Calculated properties

Q: What does DFT (PBE) give for Sc4GaB2N7 in Cm?
A: The formation energy is -1.05 eV atom⁻¹.

Q: What does r2SCAN+rVV10 give for GaB4N5 in R3m?
A: The calculated band-gap energy is 2.74 eV.

Q: What does DFT (PBEsol) give for Ga4PN3 in P-43m (-1% biaxial strain in the (111) plane)?
A: The length of lattice vector a is 4.719 angstrom, the ρ_calc is 5.562 g/cm^3, the mean nearest-neighbour distance is 2.018 angstrom, the shortest bond length from Ga to its first coordination sphere is 1.989 angstrom, the longest Ga bond length in the first coordination shell is 2.211 angstrom and the ε⊥ (normal to the (111) plane) is 0.529 %.

Q: What does DFT (PBEsol) give for vacancy-ordered double perovskite Cs2HfCl6 (biaxial ε∥ = +3%, (110) plane)?
A: The average volume per atom is 32.0 Å3/atom.

Task: estimate the DFT (PBE) result for MnCoPd3Ni3 in P4mm.
Answer: calculated band-gap energy 0.00 eV

Q: What does rev-vdW-DF2 give for CrFeCl4 in Cm (biaxial ε∥ = -2.4%, (001) plane)?
A: The calculated band-gap energy is 0.00 eV.

Task: estimate the DFT (PBEsol) result for Ta2GeTe in Imm2 (biaxial ε∥ = +1.5%, (010) plane).
Answer: average volume per atom 19.3 Å3/atom

Task: estimate the SevenNet-l3i5+D3(BJ) (machine-learned potential) result for K4SrSe2F2 in P4/mmm (+1.2% uniaxial strain parallel to [001]).
Answer: elastic strain energy 0.209 meV/atom and σ (uniaxial, tension positive) 0.147 GPa

Q: What does DFT (PBE) give for Nb3C2 in P63/mmc?
A: The formation energy is -0.39 eV atom⁻¹.

Task: estimate the SevenNet-0 (machine-learned potential) result for ordered SnS0.5Se0.5 in P4/mmm (+1.6% uniaxial strain parallel to [100]).
Answer: elastic strain energy 0.749 meV/atom and σ (uniaxial, tension positive) 0.577 GPa

Task: estimate the DFT (PBE) result for rock-salt CdTe in Fm-3m.
Answer: bulk modulus 47 GPa
As measured, CdTe (Fm-3m) has a bulk modulus of 68.7 GPa (6-coordinate, high-pressure phase).

Task: estimate the DFT (PBE) result for RuNbN2 in P4/mmm (P = 9 GPa).
Answer: length of lattice vector a 3.076 angstrom, c-axis length 4.281 angstrom, ρ_calc 9.097 g/cm^3, mean nearest-neighbour distance 2.141 angstrom, shortest bond length from Ru to its first coordination sphere 2.141 angstrom and longest Ru bond length in the first coordination shell 2.175 angstrom

Task: estimate the WC result for Zr2TiPtSi4 in Pm (biaxial ε∥ = +2%, (001) plane).
Answer: near-Fermi-level density of states (DOS, window half-width ≈ 0.2 eV) 0.503 states/eV per atom

Task: estimate the DFT (PBE) result for CrTeO6 in Pmn21 (remark: doubtful: it includes the strain energy of another functional's geometry).
Answer: formation energy -0.72 eV atom⁻¹

Task: estimate the SCAN result for GaAl2N3 in P3m1.
Answer: calculated band-gap energy 3.48 eV
As measured, GaAl2N3 (alloy, P63mc) has a band gap of 4.87 eV (film, optical transmittance and reflectance).

Task: estimate the DFT-LDA result for zinc-blende AlP in F-43m (+1.5% uniaxial strain parallel to [001]).
Answer: ρ_calc 2.376 g/cm^3, mean nearest-neighbour distance 2.361 angstrom, shortest bond length from Al to its first coordination sphere 2.361 angstrom, longest Al bond length in the first coordination shell 2.361 angstrom and average strain perpendicular to the loading direction -0.503 %
In experiments on unstrained AlP (cubic, F-43m), the density is 2.4 g/cm³ (300 K).